Crystal  Symmetry  System  Functional  Remark  Volume per atom [Å^3/atom]  measured
hexagonal Ti$_{4}$AuAsP$_{2}$  P$\bar{6}$m2, No. 187  -  MS1  -  16.6  -
monoclinic Li$_{2}$MgZrSeS$_{3}$  Pm, No. 6  -  PBEsol  -  18.0  -
trigonal MoAl$_{5}$  P321, No. 150  -  PET-OMAD-S (machine-learned potential)  -  15.2  volume = 15.45 Å³/atom (diffraction)
Y3Rh2LiIn3  P-62m  -  PET-OMAD-S (machine-learned potential)  -  20.6  -
BaIrPtS6  P312  -  PBEsol  -  24.7  -
orthorhombic Mg$_{2}$BiSbN$_{4}$  Pmn2$_{1}$, No. 31  -  SevenNet-l3i5+D3(BJ) (machine-learned potential)  doubtful: it relaxed to a cell whose proportions differ from the given one's by over 8%  14.9  -
C5H13Cl3N2Zn  P21  -  SevenNet-0+D3(BJ) (machine-learned potential)  -  10.4  volume = 11.21 Å³/atom (293 K, diffraction)
In3BP2Sb2  Cm  -  PBEsol  -  25.2  -
tetragonal Zr$_{2}$AgNi$_{3}$In$_{2}$  P$\bar{4}$m2, No. 115  uniaxially strained by -3% along [001]  HSE06  -  16.3  -
tetragonal CaLiGa$_{3}$  I$\bar{4}$m2, No. 119  uniaxially strained by -1.5% along [100]  PBEsol  -  18.9  -
tetragonal In$_{9}$GaPb$_{2}$  P4/mmm, No. 123  +0.5% isotropic strain within the (010) plane  r2SCAN  -  27.0  -
monoclinic IrGe  P2$_{1}$/c, No. 14  -  PET-OMat-S (machine-learned potential)  -  15.6  IrGe (Pnma): volume = 15.37 Å³/atom (diffraction)
P2-NaCoO2  P63/mmc  -  PBEsol  -  9.4  -
monoclinic Hf$_{5}$TiC$_{4}$N$_{2}$  C2/m, No. 12  -  BEEF-vdW  -  12.0  -
rhombohedral CuAuSn$_{6}$  R$\bar{3}$, No. 148  -  HSE06  -  24.4  -
SrPd4O8  R-3m  -  MACE-MPA-0 (machine-learned potential)  -  15.6  -
cubic TaNbWMo  F$\bar{4}$3m, No. 216  uniaxially strained by +0.75% along [001]  HISS  -  16.6  -
hexagonal FeGa$_{2}$Al$_{6}$  P$\bar{6}$2m, No. 189  ↑↑↓  PBEsol  -  15.4  -
ZnCdHg3S2Te3  Pm  -1% biaxial strain in the (001) plane  Stillinger-Weber (force field)  -  28.3  -
tetragonal AgCuZnSiTe$_{4}$  I$\bar{4}$, No. 82  -  CAM-B3LYP  -  28.8  -
orthorhombic AgInS$_{2}$  -  -  PBEsol  -  23.9  volume = 24.22 Å³/atom (diffraction)
triclinic C$_{6}$H$_{4}$ClNO$_{2}$  P1, No. 1  -  LDA  -  9.9  volume = 11.08 Å³/atom (90 K, diffraction)
epsilon-TiO  -  -  HSE06  -  10.1  TiO (Fm-3m): volume = 9.89 Å³/atom (diffraction)
tetragonal K$_{2}$MgCl$_{2}$I$_{2}$  I4/mmm, No. 139  2 GPa  MACE-MPA-0 (machine-learned potential)  -  30.5  -